DFT results

r²SCAN predicts that LaSn2 (space group Fd-3m) has a V/N of 28.7 A^3/atom. rSCAN gives TaZrWSi6 (space group Fmm2) a V/N of 14.8 A^3/atom. optB88-vdW predicts that Ga4PAs2Sb (space group P-4m2) has a V/N of 24.4 A^3/atom. rev-vdW-DF2 predicts that r-BN (-1% uniaxial deformation along [11-20]) has a V/N of 8.8 A^3/atom. In experiments on unstrained BN (F-43m), the volume is 5.91 Å³/atom (diffraction). r²SCAN predicts that ordered Cd0.25Zn0.75O (space group R-3m) has a V/N of 10.6 A^3/atom. GGA-PBEsol predicts that CoNi3 (space group R-3m) (biaxial ε_∥ = +0.8%, (0001) plane) has a V/N of 10.5 A^3/atom. HSE gives TaRuGe (space group P-6m2) a V/N of 15.1 A^3/atom. r²SCAN predicts that ordered Sc0.5Al0.5N (space group I41/amd) (biaxial ε_∥ = -1.5%, (110) plane) has a V/N of 9.8 A^3/atom. r²SCAN predicts that LiHg2TlSe2S2 (space group C2) has a V/N of 26.6 A^3/atom. GFN1-xTB (tight binding) gives Al3P2As (space group Imm2) (biaxial ε_∥ = -0.8%, (001) plane) a V/N of 21.3 A^3/atom. SG4 gives Au2In2SnSb (space group R3m) a V/N of 24.1 A^3/atom. r2SCAN+D4 gives AgAlSiTe2Se2 (space group C2) a V/N of 27.5 A^3/atom. r2SCAN50 gives CdMg4S2Se3 (space group R3m) a V/N of 24.9 A^3/atom. r²SCAN gives CuAuAg4 (space group C2/m) a V/N of 16.4 A^3/atom. PBE0 gives Na3AgBr3I (space group Pm-3m) a V/N of 27.9 A^3/atom. HSE predicts that L21 MnCo2Si (biaxial ε_∥ = +3%, (110) plane) has a V/N of 11.4 A^3/atom. In experiments on unstrained MnCo2Si (Fm-3m), the volume is 11.09 Å³/atom (diffraction). GGA-PBEsol predicts that Ba3ZnCdSb4 (space group Cm) has a V/N of 32.9 A^3/atom. PET-OMat-S (machine-learned potential) predicts that Y6SnGeC2 (space group Fm-3m) has a V/N of 22.9 A^3/atom. r2SCAN+D3(BJ) gives Cd5OSe4 (space group I-4m2) a V/N of 25.2 A^3/atom. r²SCAN gives Pb3GeO (space group Imma) a V/N of 24.3 A^3/atom. r2SCAN+D3(BJ) predicts that AlGaSnI6 (space group R3) has a V/N of 41.0 A^3/atom. SevenNet-0 (machine-learned potential) gives MgLu2GeO6 (space group R3) (biaxial ε_∥ = +2.4%, (0001) plane) a V/N of 11.8 A^3/atom. MACE-MPA-0 (machine-learned potential) predicts that ZrRu6Si4 (space group P-6m2) has a V/N of 14.3 A^3/atom. GGA-PBEsol predicts that TiSe (space group P63/mmc) (-0.5% uniaxial strain along [0001]) has a V/N of 16.5 A^3/atom. In the lab, unstrained TiSe (P63/mmc) shows a volume of 17.06 Å³/atom (diffraction). LDA predicts that ordered Nb3Te0.5Se0.5 (space group Pm-3) has a V/N of 16.9 A^3/atom. PET-OMAD-S (machine-learned potential) predicts that InGa2Sn (space group Fm-3m) has a V/N of 22.2 A^3/atom. r²SCAN predicts that ZrNiCuSi2 (space group I-4m2) has a V/N of 13.9 A^3/atom. GGA-PBEsol gives Pb3Zn2SeTe4 (space group R3m) a V/N of 27.8 A^3/atom. MACE-MPA-0 (machine-learned potential) predicts that Ca2MgN2 (space group C2/m) (biaxial ε_∥ = -0.5%, (001) plane) has a V/N of 17.3 A^3/atom. GGA-PBEsol predicts that Pb2MgSe3 (space group P-3m1) has a V/N of 25.7 A^3/atom. r2SCAN+rVV10 predicts that Nb5Fe (space group P4/mmm) has a V/N of 16.8 A^3/atom. PET-OMat-S (machine-learned potential) gives Sr2NCl (space group P63/mmc) a V/N of 23.6 A^3/atom. When Sr2NCl (R-3m) is measured, the volume is 22.81 Å³/atom (diffraction).